MACE-MPA-0 (machine-learned potential) predicts that Hg3PbTe4 (space group No. 215) has a longitudinal sound velocity vl (polycrystalline) of 2.367 km/s, a transverse sound velocity vt of the polycrystalline aggregate of 0.581 km/s and an elastic Debye temperature θD of 57.62 K.
HSE06 gives CsCl-type VRu (under uniaxial strain of +2.4% in the [111] direction) a mean atomic volume of 13.2 Å^3/atom. In experiments on unstrained VRu (Pm-3m), the volume is 13.50 Å³/atom (diffraction).
TASK gives normal spinel MgAl2O4 (-0.5% isotropic strain within the (110) plane) (remark: doubtful) a mh* (harmonic average over directions) of 2.400 m0.
HSE06 gives PuSe2 (space group P4/nmm) (+1.5% biaxial strain in the (001) plane, other dimensions held) a DOS near EF (about ±0.2 eV) of 0.160 states/eV per atom, a spin polarisation near the Fermi level of 18.36 % and a largest local magnetic moment (spin contribution) of 4.791 Bohr magnetons.